With HSE06+D3, we obtain for tetragonal CuCd2GaSe4 (I-42m) a net magnetic moment μ of 0.00 μB/atom. With band alignment (HSE06, as a correction to r²SCAN+rVV10), we obtain for a (1 0 0)-oriented surface of orthorhombic perovskite terbium cobaltite (remark: about 0.3 eV more on a face of like energy; 4f levels left out) a hole barrier height Φ_h from InP (HSE06, most stable facet) of 1.72 eV. With HSE06, we obtain for MgTeO4 (P2/c) a theoretical lowest direct bandgap of 3.80 eV and a theoretical band gap including spin-orbit coupling of 3.70 eV. Calculations on orthorhombic Zn2TaN3 (Cmc21) with HSE06 yield a theoretical lowest direct bandgap of 3.58 eV. Calculations on orthorhombic SrAgHg (Pnma) with r2SCAN yield a net magnetic moment μ of 0.00 μB/atom. With r²SCAN+rVV10, we obtain for a (01-18)-oriented surface of rhombohedral K2Si (R-3m) a surface energy γ of 0.28 J/m2. Calculations on NaCaRh4Ge4 (P4/mmm) with r2SCAN yield a net magnetic moment μ of 0.00 μB/atom. Calculations on SrNb2O6 (Pnma) with HSE06 yield a theoretical lowest direct bandgap of 4.44 eV and a theoretical band gap including spin-orbit coupling of 4.44 eV. In the lab, SrNb2O6 (P21/c) shows a band gap of 4.18 eV (powder, UV-vis diffuse reflectance absorption edge). With BEEF-vdW, on RPBE's structures, we obtain for a (1 0 1)-oriented surface of orthorhombic TiNiSi a BEEF-vdW hydrogen adsorption energy E_ads of -0.77 eV, an OH adsorption energy (BEEF-vdW) of -1.95 eV and a BEEF-vdW adsorption energy of H relative to that of OH of 1.18 eV. With derived from the study of a defect (r²SCAN, against HSE06's band edges), and from the study of self-trapping (r²SCAN, with the carrier's self-interaction removed), we obtain for H(i) in monoclinic Ba2ZnO3 (C2/c) an energy change on substituting a proton for a hole of -0.98 eV. Calculations on CaZn(CO3)2 (R-3) with HSE06 yield a theoretical lowest direct bandgap of 7.12 eV. With HSE06 with spin-orbit coupling where it matters, averaged at 300 K, over all directions, we obtain for In2SbP (I-42d) an average hole effective mass (HSE06) of 0.35 mₑ. Calculations on a (1 0 0)-oriented surface of orthorhombic LaCu3 (Cmcm) (slab: large) with RPBE yield an adsorption energy of atomic sulfur at the GGA-RPBE level of -2.49 eV. Calculations on monoclinic Hg3O2Cl2 (P21/c) with DD-r²SCANH with spin-orbit coupling yield a bandgap difference (lowest direct − fundamental, DD-r2SCANH) of 0.00 eV. With HSE06, we obtain for orthorhombic Na3Ca2BiO6 (Fddd) a theoretical VBM–CBM gap of 3.33 eV. With r²SCAN+D4, we obtain for monoclinic SiSeS (P21/c) a ΔH_f of -0.63 eV per atom.